DFT results

WMoS2Se2 (P-6m2) (+1% biaxial strain in (0001), no Poisson relaxation) was studied in PBE+D3(BJ), where its strain energy Es equals 2.789 meV per atom and its mean in-plane stress (negative in compression) equals 2.539 GPa. Within PBEsol+D3(BJ), Na3SbAs2I2 (Fmm2) (remark: doubtful: it includes the strain energy of another functional's geometry) is found to have a ΔEf of -0.5 eV per atom. WSSe (P-6m2) (P-6m2 ordering, 5% unlike pairs) was studied in PBE+D3(BJ), where its density ρ equals 8.771 g/cm³, its average nearest-neighbor distance equals 2.462 Å, its a equals 3.215 Å and its cell length c equals 24.95 Å. NaLiNb2O6 (R3) was studied in DFT (PBEsol), where its average volume per atom equals 11 Å³ per atom. Within DFT (r2SCAN), SiO2 (I4/mmm) (-2% strain applied along the [100] axis) is found to have a cell length c of 5.234 Å, a density ρ of 1.923 g/cm³, an average nearest-neighbor distance of 1.603 Å, a shortest Si nearest-neighbour distance of 1.601 Å, a longest Si–neighbour distance in the first coordination sphere of 1.611 Å and an average strain perpendicular to the loading direction of 0.618 %. Experiment gives unstrained SiO2 (amorphous, fused quartz glass) a density of 2.2 g/cm³ (293 K). SrSnO3 (Imma) was studied in DFT (r2SCAN) (remark: doubtful), where its average volume per atom equals 13 Å³ per atom. As measured, SrSnO3 (Pnma) has a volume of 13.07 Å³/atom (diffraction). ordered Sn0.25Ge1.75C (Cm) was studied in DFT (PBE), where its average C-site bond length (4 nearest neighbors) equals 2.049 Å. Within PET-OMat-S (machine-learned potential), Mg2HgZnSe4 (Cm) is found to have a ΔEf of -0.8 eV per atom. ordered In0.75Ga0.25As (Pmm2) ((001) plane strained biaxially by -1%) was studied in SevenNet-0 (machine-learned potential), where its strain energy Es equals 1.160 meV per atom and its mean in-plane stress (negative in compression) equals -0.667 GPa. Within DFT (PBE), B4 MgO (same cell size and shape as ZnO) is found to have a calculated direct gap Eg,dir of 3.701 eV. Experiment gives unstrained MgO (Fm-3m) a band gap of 7.77 eV (reflectance). Within HSEsol, BaSrZrTiO6 (P4_2/mmc) (remark: doubtful: it includes the strain energy of another functional's geometry) is found to have an energy relative to the F-43m ordering of -2.003 meV per atom. Within DFT (PBE), Fe2Co4PbSi (R-3m) is found to have an average volume per atom of 13 Å³ per atom. BP (P-6m2) was studied in hybrid DFT (HSE06), where its calculated bandgap energy equals 0.0 eV. In the lab, BP (F-43m) shows a band gap of 2.0 eV (300 K). Within SevenNet-l3i5 (machine-learned potential), TiCuPtAl (P4mm) (remark: without LO-TO splitting) is found to have a top zone-centre optical mode of 277 cm⁻¹. GeSi5C5Sn (Pm) ((001) plane strained biaxially by +1%) was studied in DFT (PBEsol), where its average volume per atom equals 13 Å³ per atom. In2Te5 (I4/m) was studied in PET-MAD-S 1.6 (machine-learned potential), where its ΔEf equals -0.3 eV per atom. Experimentally, In2Te5 (phase not stated) has a formation enthalpy of -175.3 kJ/mol (298.15 K). Within DFT (PBEsol), B-Ta2O5 ((010) plane strained biaxially by +0.75%) is found to have an average volume per atom of 12 Å³ per atom. Experiment gives unstrained Ta2O5 (Pmmm) a volume of 12.73 Å³/atom (diffraction). ordered Hf0.5Zr0.5O2 (P2_1/m) ((001) plane strained biaxially by -2%) was studied in DFT (PBEsol) (remark: doubtful), where its reciprocal of the direction-averaged inverse hole effective mass equals 1.380 m_0. MgCd2S3 (P6_3mc) ((10-10) plane strained biaxially by +2%) was studied in DFT (PBE), where its cell length c equals 20.59 Å, its density ρ equals 3.740 g/cm³, its average nearest-neighbor distance equals 2.530 Å, its shortest S nearest-neighbour distance equals 2.493 Å, its longest S–neighbour distance in the first coordination sphere equals 2.594 Å and its out-of-plane strain normal to (10-10) equals -2.048 %. Within PBE+D3(BJ), ordered Mg0.5Hg0.5I2 (P-4m2) ((001) plane strained biaxially by -1.5%) is found to have an average volume per atom of 39 Å³ per atom. Co2Ni2VSi3 (Pm) was studied in DFT (r2SCAN), where its density of states within about 0.2 eV of the Fermi energy equals 0.445 states/eV per atom. PdNiGe (P6_3/mmc) was studied in DFT-LDA, where its density of states within about 0.2 eV of the Fermi energy equals 0.601 states/eV per atom. Within vdW-DF-cx, TaMoSe4 (P-6m2) (-2.25% biaxial strain in (0001), no Poisson relaxation) is found to have a calculated bandgap energy of 0.0 eV. Within PBE+D3, ordered Ga0.8In0.2N (R-3m) ((0001) plane strained biaxially by +1%) is found to have a me* of 0.22 m_0.